[DFT (LDA)] P21/c HfO2 co-doped with 6.25% Al and 6.25% Sc on the cation sublattice, charge-compensated by vacancies on 3.12% of O sites, fully relaxed, single Hf28Al2Sc2O62 SQS (remark: not checked against measurements): calculated band gap (counting any defect levels) = 3.6 eV
[HSE06 on r2SCAN+rVV10 geometries] perovskite SrTiO3 with 1 La for Sr and 1 Al for Ti in 4 formula units, lowest arrangement found, (001) film clamped to the lattice of SrRuO3, space group P1 (remark: not checked against measurements; for one orientation of the dopants): calculated band gap = 3.5 eV
[DFT-PBEsol] antipolar orthorhombic (Pbca) HfO2 with Al on 12.5% of the cation sites and compensating vacancies on 3.12% of the O sites, with the dopants filling adjacent cation planes in turn, normal to the polar phase's b axis, variable-cell relaxation to zero stress, Hf28Al4O62 supercell (remark: not checked against measurements): calculated band gap (counting any defect levels) = 3.9 eV
[DFT-PBEsol] wurtzite-structure AlN with 16.7% of its cation sites occupied by In, (0001) layer biaxially strained by -3%, one Al40In8N48 quasirandom cell, no configurational averaging (remark: the same calculation in HSE06 missed its lab check): calculated band gap (counting any defect levels) = 2.9 eV
[HSE06 on r2SCAN+rVV10 geometries] wurtzite AlN with B on 12.5% of the cation sites, stress-free, one quasi-random Al42B6N48 cell, lowest unconstrained path found for polarization reversal in 48 formula units: calculated band gap (at the transition state) = 5.3 eV
[HSE06 on r2SCAN+rVV10 geometries] wurtzite-structure Ga0.75Sc0.25N with 2.08% of its cation sites occupied by Lu, cell relaxed to zero stress, single Ga35Sc12LuN48 SQS, lowest-energy polarization inversion path found with no imposed uniformity, 48 f.u.: calculated band gap (at the transition state) = 3.3 eV
[DFT-r2SCAN] zinc blende GaN with Sr on 8.33% of the cation sites and Sn on 8.33% of the cation sites, stress-free, one quasi-random Ga40Sr4Sn4N48 cell (remark: the same calculation in HSE06 missed its lab check): calculated band gap (counting any defect levels) = 1.1 eV
[DFT (LDA)] perovskite-phase BaTiO3 with Sn occupying 3 of the Ti sites in 8 formula units, SQS, no configurational averaging, zero stress, space group: Cm (remark: not checked against measurements): calculated band gap = 2.5 eV
[HSE06 on r2SCAN+rVV10 geometries] o-HfO2 (Pca2₁, polar), (111) orientation, -3% biaxial strain, uniform P reversal, polar ↔ spacer layer exchange: calculated band gap (at the transition state) = 6.4 eV
[HSE06 on r2SCAN+rVV10 geometries] lanthanum-doped Hf0.5Zr0.5O2 in the polar Pca2_1 phase, La on 12.5% of cation sites with compensating V_O on 3.12% of O sites, stress-free, single Hf14Zr14La4O62 special quasirandom structure, collective polarization reversal through the Pbcm intermediate with oxygen crossing the cation planes (remark: includes an atom's hop to another site): calculated band gap (at the transition state) = 4.4 eV
[HSE06 on r2SCAN+rVV10 geometries] P42/nmc-phase ZrO2 whose cation sites are 6.25% Pb and whose O sites are 3.12% vacant, the vacancies compensating the dopant, fully relaxed, single Zr30Pb2O62 SQS (remark: not checked against measurements): calculated band gap (counting any defect levels) = 4.7 eV
[r2SCAN+rVV10] calcium-doped HfO2 in the polar Pca2_1 phase, Ca on 3.12% of cation sites with compensating V_O on 1.56% of O sites, on a (001) polar-phase template at 0% epitaxial strain, in its own energetically favored orientation, one Hf31CaO63 quasirandom configuration (remark: not checked against measurements): calculated band gap (counting any defect levels) = 4.0 eV
[DFT-HSE06] calcium and tungsten co-doped ZrO2, monoclinic P21/c polymorph, 6.25% and 6.25% of cation sites respectively, fully relaxed, single Zr28Ca2W2O64 SQS (remark: not checked against measurements): calculated band gap (counting any defect levels) = 4.0 eV
[HSE06 on r2SCAN+rVV10 geometries] polar o-Hf0.5Zr0.5O2 with 6.25% of the cations replaced by Ge, (001) film, -3% biaxial strain, Hf15Zr15Ge2O64 SQS cell, homogeneous polarization switching via Pbcm with O crossing the cation planes: calculated band gap (at the transition state) = 5.3 eV
[DFT-HSE06] wurtzite GaN with Li on 12.5% of the cation sites and Hf on 25% of the cation sites, stress-free, one quasi-random Ga30Hf12Li6N48 cell (remark: this method missed its lab check): calculated band gap (counting any defect levels) = 2.7 eV
[HSE06 on r2SCAN+rVV10 geometries] Ce-substituted ZrO2 with the tetragonal P42/nmc structure and an Ce cation fraction of 9.38%, fully relaxed, single Zr29Ce3O64 SQS (remark: not checked against measurements): calculated band gap (counting any defect levels) = 4.2 eV
[HSE06 on r2SCAN+rVV10 geometries] defect pyrochlore BaTiO3, stress-free, space group Cc (remark: not checked against measurements; the defect-pyrochlore cell is probably only metastable; the defect-pyrochlore cell's phonons weren't tested): calculated band gap = 0.9 eV
[HSE06 on r2SCAN+rVV10 geometries] polar orthorhombic (Pca21) ZrO2 with Fe on 18.8% of the cation sites and compensating vacancies on 4.69% of the O sites, stress-free, one quasi-random Zr26Fe6O61 cell, uniform polarization reversal through the tetragonal structure (remark: includes an atom's hop to another site; an electronic state is unsure): calculated band gap (at the transition state) = 3.4 eV
[HSE06 on r2SCAN+rVV10 geometries] a parallel bilayer of H-MoTe2 in AbA BcB stacking, under a vertical pressure of 2 GPa, sites lettered from the bottom, anions in capitals (remark: not checked against measurements): calculated band gap = 1.2 eV
[DFT-r2SCAN] Hf-substituted wurtzite Al0.75Sc0.25N (cation-site fraction 6.25%) with compensating cation vacancies (cation-site fraction 2.08%), (0001) layer biaxially strained by +1%, one Al32Sc12Hf3N48 quasirandom cell, no configurational averaging (remark: the same calculation in HSE06 missed its lab check): calculated band gap (counting any defect levels) = 2.9 eV
[HSE06 on r2SCAN+rVV10 geometries] (In, Ta) co-doped anatase TiO2 (1 In_Ti + 1 Ta_Ti in 8 f.u.), most stable of the configurations tested, unstressed P-42m structure (remark: not checked against measurements; its symmetry isn't settled): calculated band gap = 3.6 eV
[DFT (LDA)] tetragonal (P42/nmc) Hf0.5Zr0.5O2 with Si on 6.25% of the cation sites, clamped to the polar phase's (001) plane at 0% biaxial strain, in its own lowest orientation, one quasi-random Hf15Zr15Si2O64 cell (remark: not checked against measurements; the tetragonal cell is distorted, and is tetragonal only on average): calculated band gap (counting any defect levels) = 4.2 eV
[r2SCAN+rVV10//rev-vdW-DF2] CdCl2-type Cl2Co (#166) (remark: open d shells are described poorly without a U; on a k-mesh that can miss the band edges): calculated band gap = 1.6 eV [experiment: optical gap = 3.35 eV (single crystal, charge-transfer absorption edge)]
[DFT (LDA)] anatase TiO2:Pb (1 Pb replacing Ti, 1 O vacancy, 8-formula-unit cell), space group Cm, lowest-energy configuration sampled, fully relaxed at zero pressure (remark: not checked against measurements; the anatase cell is partly reconstructed): calculated band gap = 2.0 eV